First-principles data

When HgF2 [Fm-3m] (at p = 1.5 GPa) is calculated with TPSS, the electron effective mass m* is 0.30 m_0. We ran DFT-PBEsol on MgCd2Se3 [I-4m2] and found that its electron effective mass m* is 0.10 m_0. When ordered Ga0.5Al0.5P [P-4m2] is calculated with DFT-PBEsol (remark: doubtful), the electron effective mass m* is 0.41 m_0. When antiperovskite Ca3NSb is calculated with DFT (LDA), the electron effective mass m* is 0.14 m_0. When c-BAs (under biaxial strain of -1.6% in the (111) plane) is calculated with DFT-PBEsol, the electron effective mass m* is 0.29 m_0. When wurtzite ZnS [P63mc] (-3% biaxial strain in the (11-20) plane, other dimensions held) is calculated with rev-vdW-DF2, the electron effective mass m* is 0.19 m_0. In the lab, unstrained ZnS (P63mc) shows an electron mass of 0.28 m_e (experimental value quoted from Madelung's 1992 compilation). When hexagonal Li3P is calculated with DFT-PBEsol, the electron effective mass m* is 0.29 m_0. We ran DFT-r2SCAN on MgGeN2 [R3m] and found that its electron effective mass m* is 0.15 m_0. We ran DFT-PBE on ordered In0.5Al0.5P [P3m1] and found that its electron effective mass m* is 0.13 m_0. We ran DFT-r2SCAN on Al2BP3 [I-4m2] (uniaxially strained by +1% along [100]) and found that its electron effective mass m* is 0.34 m_0. We ran DFT-PBE on zinc blende BP and found that its electron effective mass m* is 0.31 m_0. Measurements on it find an electron mass of 0.67 m_e (zincblende, 300 K). When ordered Mg0.5Zn0.5Se [P3m1] is calculated with PBEsol+D3, the electron effective mass m* is 0.13 m_0. When Li2ZrN2 [P-3m1] (+1.6% biaxial strain in the (0001) plane, other dimensions held) is calculated with DFT (LDA), the electron effective mass m* is 0.77 m_0. When Al2GaP3 [I-4m2] (uniaxially strained by +0.8% along [001]) is calculated with r²SCAN+D3(BJ), the electron effective mass m* is 0.34 m_0. We ran WC on rock salt SrSe [Fm-3m] and found that its electron effective mass m* is 0.37 m_0. We ran RPBE+D3(BJ) on wurtzite AlN [P63mc] and found that its electron effective mass m* is 0.44 m_0.